Calculated properties

Formula & Space group & experimental value & Theory & V/N [Å³ per atom] \\
\hline
Li$_{2}$BaSi & Pmmn, #59 & volume = 25.00 Å³/atom (diffraction) & r2SCAN+rVV10 & 24.4 \\